Computed values

compound & space group & system & theory & remark & result & measured \\
\hline
YNiAl(10$\bar{1}$0) surface & P$\bar{6}$2m & 12.1 Å film & r²SCAN & - & E$_{vac}$ − E$_F$ 3.01 eV & - \\
ZrTi$_4$N$_5$(100) surface & C2/m & 8.8 Å film & BLYP & - & E$_{vac}$ − E$_F$ 3.24 eV & - \\
Y$_2$C & - & (11$\bar{2}$0)-cut slab, about 7 Å thick, with Lu for the outermost Y & DFT-LDA & - & E$_{vac}$ − E$_F$ 3.11 eV & - \\
Al & Fm-3m & - & r²SCAN & - & cell volume per atom 15.9 Å3/atom & volume = 16.60 Å³/atom (diffraction) \\
CdSn$_3$O$_4$ & Amm2 & two-dimensional crystal, 2 layers & PBE+D3(BJ) & doubtful & ionization potential (IP) 4.88 eV & - \\
Sc$_2$O$_3$(11$\bar{2}$0) surface & R3m & 10.2 Å film & GGA-PBE & - & ionization potential (IP) 5.25 eV & - \\
Nb$_2$CN(100) surface & Imm2 & 8.9 Å film & SevenNet-0 (machine-learned potential) & - & surface energy per unit area 1.92 J/m² & - \\
Ge3Si3N8 & Cc & - & GGA-PBEsol & doubtful & ΔH$_f$ -0.73 eV atom⁻¹ & - \\
Cd2ZnTe3 & I-4m2 & (100) surface, 4.6 Å film & PBE+D3 & doubtful: it includes the strain energy of another functional's geometry & surface energy per unit area 0.35 J/m² & - \\
theta-Al2O3 & C2/m & (100) surface, 11.6 Å film & GGA-PBE & - & ionization potential (IP) 6.94 eV & - \\
Mg2AsBr & R3m & - & GGA-PBEsol & - & bulk modulus 28 GPa & - \\
Sr$_2$ZrTiO$_6$ & I4/m & neutral Zr$_{Sr}$, 40-atom cell & r2SCAN+D3(BJ)-ATM & - & total spin magnetic moment of the cell 2 μ_B; highest spin moment of any atom 0.518 μ_B & - \\